HSE06+D3 predicts that CaAgSeCl (No. 166) ((0001) biaxial strain, ε_∥ = +3%, ε_⊥ = 0) (remark: without LO-TO splitting) has a top optical phonon of 241 cm⁻¹.

HSE06 gives In2Ga2PAs3 (P3m1) (at 4 GPa) (remark: without LO-TO splitting) a top optical phonon of 353 cm⁻¹.

MACE-MPA-0 (machine-learned potential) gives AuRh (No. 187) (keeping the IrRh lattice) a lowest optical phonon at the zone centre (negative if imaginary) of 105.3 cm⁻¹.

HSE06 gives CuYTe2 (I-42d) a calculated band gap of 2.08 eV. As measured, CuYTe2 (low-temperature trigonal, P-3m1) has a band gap of 0.6 eV (ceramic).

PBEsol predicts that HfMoP (No. 189) (keeping the HfTiP lattice) has a resistivity from phonons at 300 K (in the basal plane) of 66.99 μΩ cm, a resistivity from phonons at 300 K (along c) of 48.06 μΩ cm, an electron-phonon coupling constant λ of 0.217 and an electrons' mean free path at 300 K of 6.125 nm.

PBEsol predicts that TaRh3 (R-3m) has a volume of 14.2 Å³ per atom. Measurements on TaRh3 (Pm-3m) find a volume of 14.38 Å³/atom (diffraction).

OFR2 gives LiFeZr2O6 (No. 146) a largest spin moment on one atom of 3.998 μB.

PET-OMAD-S (machine-learned potential) predicts that ScInN2 (No. 166) ((0001) in-plane biaxial strain of +1.6%) has an energy relative to the unstrained cell of 7.567 meV/atom and a mean in-plane stress, positive in tension of 6.298 GPa.